Compound & Symmetry & Case & Method & Remark & Result & experiment \\
\hline
AlB2-type TiB2 & P6/mmm & - & DFT (LDA) & - & electronic density of states near the Fermi level (within about 0.4 eV) 0.144 states/eV per atom & - \\
monoclinic S₆Sc₃Y & Cm, monoclinic & - & rVV10 & - & volume 22.8 Å³/atom & - \\
trigonal Al₃As₂InN₂ & P3m1, trigonal & [11̄00], [112̄0] shear strain component = +1.2% & MACE-MPA-0 (machine-learned potential) & - & energy difference ΔE with respect to the unstrained lattice 0.188 meV per atom; shear component of the stress tensor 0.281 GPa & - \\
cubic BIn₃N₄ & P4̄3m, cubic & - & hybrid DFT (HSE06) & - & formation energy 0.09 eV atom⁻¹ & - \\
CuAlSiSe4 & I-4 & - & DFT-PBEsol & - & elastic stiffness coefficient c33 68.38 GPa; elastic stiffness coefficient c44 38.58 GPa; polycrystalline Poisson's ratio ν (Hill average) 0.261; v_L (polycrystal) 4.133 km/s; shear sound speed (polycrystalline) 2.352 km/s; Debye temperature from elastic constants 275.4 K & - \\
K4Pt2S2TeSe & Cm & - & PET-OMAD-S (machine-learned potential) & without LO-TO splitting & ω_max(Γ) 305 cm-1 & - \\
tetragonal Au₂CaSiTe₄ & I4̄2m, tetragonal & - & PBE0 & - & volume 32.3 Å³/atom & - \\
tetragonal Cd₅Se₄Te & I4/mmm, tetragonal & - & DFT-PBEsol & - & volume 23.3 Å³/atom & - \\
tetragonal aluminium nitride (AlN) & P4₂/mnm, tetragonal & - & DFT-PBEsol & - & volume 10.9 Å³/atom & AlN (P63mc): volume 10.43 Å³/atom (diffraction) \\
rhombohedral AlIn₃Se₆ & R3, rhombohedral & +1.5% (0001) biaxial strain & r2SCAN+SOC & - & energy difference ΔE with respect to the unstrained lattice 4.631 meV per atom; average in-plane stress (σ_xx + σ_yy)/2 (tensile > 0) 1.968 GPa & - \\
tetragonal Ag₂InSc₃ & P4/mmm, tetragonal & - & DFT (r2SCAN) & - & electronic density of states near the Fermi level (within about 0.2 eV) 0.722 states/eV per atom & - \\
trigonal Ag₂Mg₂P₄Sr₃ & P3̄m1, trigonal & -2% (101̄0) biaxial strain & hybrid DFT (HSE06) & - & theoretical bandgap 0.67 eV & - \\
tetragonal LaMg₂Pt₂ & P4/mmm, tetragonal & - & hybrid DFT (HSE06) & - & minimum optical phonon frequency ω_min at the Γ point (imaginary modes negative) 60.91 cm-1 & - \\
tetragonal Ca₅S₄Se & I4/mmm, tetragonal & - & PET-OMAD-S (machine-learned potential) & - & bulk modulus 59 GPa & - \\
hexagonal LiNOZr & P6̄m2, hexagonal & - & DFT-PBEsol & - & theoretical bandgap 1.52 eV & - \\
Cd2HgZnTe4 & P3m1 & - & Stillinger-Weber (force field) & - & polycrystalline shear modulus in the Voigt-Reuss-Hill approximation 18.61 GPa; Hill-averaged Young's modulus 49.14 GPa; elastic stiffness coefficient c11 75.05 GPa; elastic stiffness coefficient c12 34.72 GPa; elastic stiffness coefficient c13 30.00 GPa; elastic stiffness coefficient c33 71.69 GPa & - \\